Calculated properties

At the MACE-MPA-0 (machine-learned potential) level, Li$_{2}$TaNb$_{5}$O$_{16}$ in P1 shows a ΔE$_{f}$ of -2.75 eV atom⁻¹.
According to r2SCAN meta-GGA, Cr3WSb8 in P422 (-2.4% biaxial strain in the (110) plane) (remark: without LO-TO splitting) has a maximum zone-center phonon frequency (no LO-TO splitting) of 225 cm⁻¹.
At the r²SCAN+SOC level, TiRu$_{4}$Al$_{3}$ in I4/mmm shows a ΔE$_{f}$ of -0.79 eV atom⁻¹.
According to HSE06 hybrid DFT, ordered Si$_{0.5}$Ge$_{0.25}$Sn$_{0.25}$ in Fmm2 (+1.5% strain applied along the [001] axis) (remark: doubtful: the k-mesh, or the interpolation on it, may be too coarse) has an E(ε) − E(0) of 2.138 meV per atom and a tension-positive uniaxial stress of 1.915 GPa.
At the r2SCAN meta-GGA level, ordered Sc$_{0.5}$Al$_{0.5}$N in R-3m (under 7.5 GPa pressure) shows a lowest zone-center optical phonon frequency (negative if imaginary) of 239.9 cm⁻¹, a directionally averaged lattice thermal conductivity κ$_{L}$ at 300 K of 36.28 W/(m K), a 300 K lattice thermal conductivity (LTC) transverse to the c axis of 36.01 W/(m K), a c-axis κ$_{lat}$ at 300 K of 36.82 W/(m K) and a Tr(κ$_{L}$)/3 at 300 K with zero isotopic mass variance of 36.29 W/(m K).
According to DFT (PBEsol), SrCaSSe in R3m has a lowest zone-center optical phonon frequency (negative if imaginary) of 120.6 cm⁻¹, a directionally averaged lattice thermal conductivity κ$_{L}$ at 300 K of 6.400 W/(m K), a 300 K lattice thermal conductivity (LTC) transverse to the c axis of 6.541 W/(m K), a c-axis κ$_{lat}$ at 300 K of 6.117 W/(m K) and a Tr(κ$_{L}$)/3 at 300 K with zero isotopic mass variance of 6.572 W/(m K).
At the BEEF-vdW level, BaCaZn$_{2}$Sn$_{2}$ in P-3m1 shows a cell volume per atom of 28.8 A^3/atom.
According to SevenNet-0 (machine-learned potential), Ba2SrCaTe4 in Cmmm has a K$_{0}$ of 29 GPa.
At the DFT-LDA level, RbLi₂SbBr₆ in No. 148 ((0001) plane strained biaxially by +1.6%, remaining dimensions unchanged) shows a theoretical minimum direct energy gap of 2.870 eV.
At the DFT (PBEsol) level, Nb$_{3}$B$_{4}$ in Immm (sheared by +1.5% between the [010] and [001] axes) (remark: without LO-TO splitting) shows a maximum zone-center phonon frequency (no LO-TO splitting) of 759 cm⁻¹.
In the lab, HfSe2 (P-3m1) shows a band gap of 1.13 eV (n-type). At the DD-PBE0 level, 1T-hafnium(IV) selenide in P-3m1 (+0.8% strain applied along the [1-100] axis) shows a theoretical energy gap of 1.02 eV.
At the DFT (PBEsol) level, CaAgAsO$_{4}$ in Cmcm shows a ΔE$_{f}$ of -1.69 eV atom⁻¹.
As measured, Ba3Lu4O9 (R3) has a volume of 16.24 Å³/atom (diffraction). According to mBEEF, Ba$_{3}$Lu$_{4}$O$_{9}$ in R3 has a cell volume per atom of 16.3 A^3/atom.
According to PET-OMAD-S (machine-learned potential), Ba$_{3}$SiO in Imma has a cell volume per atom of 29.7 A^3/atom.
According to PBEsol+SOC, TiRh2 in P2/m has a density of states within about 0.4 eV of the Fermi energy of 0.714 states/eV per atom.
At the B3LYP level, KTlO$_{2}$ in R-3m shows a theoretical minimum direct energy gap of 2.389 eV.